Within LDA, LiPO3 in R-3c is found to have a cell volume per atom of 9.7 Å³/atom. Measurements on LiPO3 (P21/c) find a volume of 11.91 Å³/atom (diffraction).

Within PBE, FeV2NbO8 in C2/m (remark: not the ground state) is found to have a D_calc of 4.941 g/cc, an average nearest-neighbour interatomic distance of 1.935 Å, a lattice parameter a of 9.378 Å, a unit-cell edge length b of 5.776 Å, a unit-cell edge length c of 4.698 Å and an angle between the a and c axes of the conventional cell of 90.61 degrees.

Within LDA, fluorite-type cobalt disilicide in Fm-3m is found to have a lattice parameter a of 5.286 Å, a D_calc of 5.177 g/cc, an average nearest-neighbour interatomic distance of 2.289 Å, a minimum distance from Co to its nearest neighbors of 2.289 Å and a longest Co–X distance (X = first-shell neighbor) of 2.289 Å. In experiments on it, a = 5.356 Å (CaF2 structure, 298 K) and the density is 4.9 g/cm³ (cubic, 298 K).

Within HSE06, ordered InP0.5As0.5 in P-4m2 (P = 1 GPa) is found to have a calculated energy gap of 1.05 eV.

Within PBE, a free-standing 2D crystal of Hf3Se5Te (both in-plane lattice constants changed by -1.2%) is found to have a VBM depth below vacuum of 4.94 eV.

YZr2Ni3Al3 in Imm2 was studied in PBE, where its density of states N(E) averaged over approximately E_F ± 0.4 eV equals 0.595 states/eV per atom and its relative energy E_rel (reference: Amm2 ordering) equals 2.069 meV/atom.

Within PET-OMAD-S (machine-learned potential), InBP2 in R3m (+1.2% biaxial strain in the (0001) plane) is found to have a strain energy of 2.300 meV/atom and a ⟨σ_∥⟩ (tension positive) of 1.705 GPa.

Within optB88-vdW, Mo3ReS8 in Pmm2 (-1.5% uniaxial strain along [100]) is found to have a calculated energy gap of 0.00 eV.

PbSnSeTe in P4/mmm ((001) biaxial strain, ε = -1%) was studied in PBEsol, where its cell volume per atom equals 29.5 Å³/atom.

Within GFN1-xTB (tight binding), spinel silicon nitride is found to have a calculated lowest direct bandgap of 4.548 eV. Measurements on it find a band gap of 4.8 eV (cubic spinel, powder, soft X-ray absorption and emission spectroscopy).

Ta2O5 in I4/mmm was studied in BLYP, where its cell volume per atom equals 19.5 Å³/atom. When Ta2O5 (Pmmm) is measured, the volume is 12.73 Å³/atom (diffraction).

SbAlNP in R3m was studied in PBE, where its density of states N(E) averaged over approximately E_F ± 0.2 eV equals 0.229 states/eV per atom and its avg. Fermi velocity v_F equals 12.59 10⁵ m/s.

Within r²SCAN, InGaAlP3 in P3m1 is found to have a cell volume per atom of 22.1 Å³/atom.

Hf2Zr2AuCu in C2/m ((010) biaxial strain, ε = -1.5%) was studied in PBEsol, where its longest Zr–X distance (X = first-shell neighbor) equals 3.258 Å and its strain component in the direction normal to (010) equals 1.561 %.

cubic aluminum antimonide was studied in rSCAN, where its calculated energy gap equals 1.48 eV. Measurements on it find a band gap of 1.6 eV (zincblende, 0 K).

Within LDA, tetragonal BaTiO3 in P4mm (-2% uniaxial strain along [100]) is found to have a strain energy of 4.287 meV/atom and a uniaxial tensile stress (negative in compression) of -5.505 GPa.

Within r²SCAN, Mg4CdZnO6 in P-3m1 is found to have a directional harmonic mean hole mass ⟨1/m_h*⟩⁻¹ of 1.353 m_e.

TiNbO4 in I-4m2 (uniaxial strain ε = -0.8% along [110]) was studied in r²SCAN, where its magnetization M equals 0.13 μ_B/atom.

Within PET-MAD-S 1.6+D3(BJ) (machine-learned potential), monoclinic indium monoselenide ((001) biaxial strain, ε = +1.2%) is found to have a lowest q = 0 optical phonon frequency ν_opt (minus sign if imaginary) of 57.82 cm^-1.

Ga5AlN6 in P3m1 (+1.6% biaxial strain in the (0001) plane) was studied in PBEsol, where its strain component in the direction normal to (0001) equals -0.779 %.

CdZn4S3Se2 in R3m was studied in PET-MAD-S 1.6 (machine-learned potential), where its Hill shear modulus equals 27.29 GPa, its Hill Young's modulus E_H equals 71.89 GPa, its second-order elastic constant C11 equals 103.0 GPa, its second-order elastic constant C12 equals 48.52 GPa, its second-order elastic constant C13 equals 40.24 GPa and its second-order elastic constant C33 equals 125.7 GPa.

Within PBEsol, a free-standing 2D crystal of TaReS2Se2 is found to have an electron affinity χ of 4.20 eV.

WTi3Se5Te3 in P3m1 (P = 2 GPa) was studied in rVV10, where its ΔV/V equals -4.560 %.

Ca3Cd8 in Im-3m was studied in LDA (remark: doubtful: it includes the strain energy of another functional's geometry), where its heat of formation equals -0.25 eV atom⁻¹.

tin nitride in I-43d was studied in PBE, where its heat of formation equals 0.35 eV atom⁻¹.

nickel carbide in Pnma (uniaxial strain ε = +1.2% along [001]) was studied in PBEsol, where its cell volume per atom equals 9.0 Å³/atom.

MgGdIr4 in F-43m (keeping the MgGdNi4 lattice) was studied in PBEsol, where its magnetization M equals 1.15 μ_B/atom.

Ta3VO10 in Pm (+2% uniaxial strain along [100]) was studied in r²SCAN, where its strain energy equals 3.395 meV/atom and its uniaxial tensile stress (negative in compression) equals 4.034 GPa.

1T-palladium ditelluride ((0001) biaxial strain, ε = -2%) was studied in PBE, where its cell volume per atom equals 24.7 Å³/atom. In experiments on unstrained PdTe2 (P-3m1), the volume is 23.90 Å³/atom (113 K, diffraction).

Within AM05, CaMnFeP2 in I-4m2 is found to have a density of states N(E) averaged over approximately E_F ± 0.2 eV of 0.858 states/eV per atom, a spin polarisation near the Fermi level of -20.06 % and a largest single-site spin moment (m_max) of 0.267 μ_B.

orthorhombic Ag3Sn (uniaxial strain ε = -1.6% along [001]) was studied in PBE, where its density of states N(E) averaged over approximately E_F ± 0.2 eV equals 0.275 states/eV per atom, its strain energy equals 0.670 meV/atom and its uniaxial tensile stress (negative in compression) equals -0.886 GPa.

Within rev-vdW-DF2, NbWTe4 in P-6m2 (uniaxial strain ε = -1% along [11-20]) is found to have a unit-cell edge length c of 13.94 Å, a D_calc of 8.417 g/cc, an average nearest-neighbour interatomic distance of 2.766 Å, a minimum distance from Nb to its nearest neighbors of 2.789 Å, a longest Nb–X distance (X = first-shell neighbor) of 2.796 Å and an average lateral strain of 0.298 %.